First-principles data

With PBE, we obtain for Si5Ge7P16 (P1) a volume of 21 Å³/atom.
Calculations on Y3NiC4 (Immm) with PBE yield a volume of 14 Å³/atom.
With PBEsol+U, we obtain for Pb2TiSnO6 (P4/mmm) a volume of 13 Å³/atom.
Experimentally, unstrained Au3Cu (Pm-3m) has a volume of 15.58 Å³/atom (diffraction). With EAM (force field), we obtain for L12-ordered Au3Cu (under uniaxial strain of +1% in the [001] direction) a volume of 16 Å³/atom.